compound; space group; theory; V/N [Å3/atom]; observed
cubic nickel germanide (NiGe); Pm3̄m; TPSS; 12.7; NiGe (Pnma): volume = 13.40 Å³/atom (diffraction)